Calculated properties

Task: estimate the r2SCAN+U result for Li2AgNpCl8 (P-1).
Answer: volume 26.7 Å³/atom

Task: estimate the DFT (r2SCAN) result for ZnGeN2 (zinc germanium nitride) (No. 14).
Answer: volume 11.9 Å³/atom
When ZnGeN2 (Pna21) is measured, the volume is 11.40 Å³/atom (diffraction).

Q: What does r2SCAN+rVV10 give for C17H18O3S (No. 2)?
A: The volume is 9.0 Å³/atom.

Task: estimate the DFT (r2SCAN) result for Co2Pt7 (Fmmm).
Answer: volume 14.5 Å³/atom

Q: What does DFT (r2SCAN) give for CsPTeO5 (No. 2)?
A: The volume is 18.3 Å³/atom.

Task: estimate the r2SCAN+rVV10 result for BaCu2InSe4 (No. 121).
Answer: volume 24.9 Å³/atom

Task: estimate the DFT (r2SCAN) result for CsBr2F11 (No. 140).
Answer: volume 21.5 Å³/atom

Q: What does DFT (r2SCAN) give for Sc2FeSn2 (No. 12)?
A: The volume is 21.3 Å³/atom.

Q: What does DFT (r2SCAN) give for GdSb2O4Cl (P4/mmm)?
A: The volume is 15.9 Å³/atom.

Task: estimate the r2SCAN+U result for CaCr3(BO3)4 (No. 155).
Answer: volume 9.6 Å³/atom

Q: What does r2SCAN+U give for Y2NiF8 (C2/m)?
A: The volume is 13.0 Å³/atom.

Task: estimate the DFT (r2SCAN) result for ThRhSn (P-62m).
Answer: volume 22.6 Å³/atom

Task: estimate the r2SCAN+U+rVV10 result for Cs2MoBr2F4 (I4/mmm).
Answer: volume 24.7 Å³/atom

Task: estimate the DFT (r2SCAN) result for RbLi2(OH)3 (No. 11).
Answer: volume 10.1 Å³/atom

Task: estimate the DFT (r2SCAN) result for LaCoRuGa2 (No. 119).
Answer: volume 18.2 Å³/atom

Q: What does r2SCAN+rVV10 give for LiTl3Zr2Se6 (No. 12)?
A: The volume is 25.7 Å³/atom.

Q: What does DFT (r2SCAN) give for Zr2Pd2Sn (No. 127)?
A: The volume is 19.3 Å³/atom.

Task: estimate the DFT (r2SCAN) result for LaYCo2Ge4 (Amm2).
Answer: volume 18.4 Å³/atom

Q: What does DFT (r2SCAN) give for YRh2Ge (No. 194)?
A: The volume is 17.1 Å³/atom.

Q: What does r2SCAN+rVV10 give for K2Sc2PaSe6 (No. 12)?
A: The volume is 29.2 Å³/atom.

Q: What does DFT (r2SCAN) give for Ca6Bi2ON (No. 225)?
A: The volume is 23.0 Å³/atom.

Task: estimate the r2SCAN+rVV10 result for Ba4SnAs4 (No. 137).
Answer: volume 35.0 Å³/atom

Task: estimate the r2SCAN+rVV10 result for K3TlCe2S6 (C2/m).
Answer: volume 27.7 Å³/atom

Task: estimate the r2SCAN+rVV10 result for Cs2Cu2ThSe4 (C2/m).
Answer: volume 28.2 Å³/atom

Q: What does DFT (r2SCAN) give for Mg3Pt2Ga4 (No. 12)?
A: The volume is 16.8 Å³/atom.

Q: What does DFT (r2SCAN) give for Ba2Pt4InSb3 (P-4m2)?
A: The volume is 24.2 Å³/atom.

Task: estimate the r2SCAN+U result for HgNiPuO6 (No. 15).
Answer: volume 13.8 Å³/atom

Task: estimate the DFT (r2SCAN) result for ScAu2Sn (No. 63).
Answer: volume 20.4 Å³/atom

Q: What does r2SCAN+U give for LiMoF6 (No. 12)?
A: The volume is 13.5 Å³/atom.

Q: What does r2SCAN+U give for Ra2LaCu2CoO7 (No. 47)?
A: The volume is 14.5 Å³/atom.

Q: What does DFT (r2SCAN) give for Ba2Y2Zn8O13 (No. 8)?
A: The volume is 14.2 Å³/atom.

Q: What does r2SCAN+rVV10 give for Ti3Sn5S12 (No. 6)?
A: The volume is 22.1 Å³/atom.